How well do first-principles methods describe PaCl5 (C2/c)?

Formation energy
- calculated, r²SCAN+rVV10: -2.158 eV/atom
- calculated, optB86b-vdW: -2.037 eV/atom
- calculated, rev-vdW-DF2: -2.001 eV/atom
- lab: -1143 kJ/mol, or -1.974 eV per atom (formation enthalpy, give or take 0.026, at 298 K, from enthalpies of solution)
- lab: -1145 kJ/mol, or -1.9779 eV/atom (formation enthalpy, single crystal, 298 K)
- lab: -1144.7 kJ/mol, or -1.9773 eV/atom (formation enthalpy, 298 K)

Volume
- calculated, r²SCAN+rVV10: 29.88 Å³/atom
- calculated, rev-vdW-DF2: 30.06 Å³/atom
- calculated, optB86b-vdW: 29.82 Å³/atom
- lab: 30.38 Å³/atom (diffraction)

Density
- calculated, r²SCAN+rVV10: 3.78 g/cm³
- calculated, rev-vdW-DF2: 3.76 g/cm³
- calculated, optB86b-vdW: 3.79 g/cm³
- lab: 3.74 g/cm³ (monoclinic)